Calculated properties

[GGA-PBEsol] cubic double perovskite barium magnesium tungstate: lattice constant a = 8.072 Å, density = 7.311 g/cm³, mean distance to the nearest neighbour = 2.135 Å, shortest distance from W to its first shell of neighbours = 1.934 Å, longest distance from W to its first shell of neighbours = 1.934 Å; vs expt.: a = 8.098 Å
[GGA-PBEsol] L12 AgPt3, biaxial ε_∥ = +0.5%, (110) plane: density = 18.73 g/cm³, mean distance to the nearest neighbour = 2.772 Å, shortest distance from Ag to its first shell of neighbours = 2.772 Å, longest distance from Ag to its first shell of neighbours = 2.800 Å, strain normal to the (110) plane = -0.490 %
[PET-OMat-S (machine-learned potential)] tetragonal monostrontium ruthenate [#140], +1.5% equibiaxial strain in (001), other strain components zero: energy relative to the unstrained cell = 5.765 meV/atom, mean in-plane stress, positive in tension = 4.778 GPa
[GGA-PBEsol] SnSi4C5 [R3m], +2.4% biaxial strain in the (11-20) plane: electron effective mass = 0.37 electron masses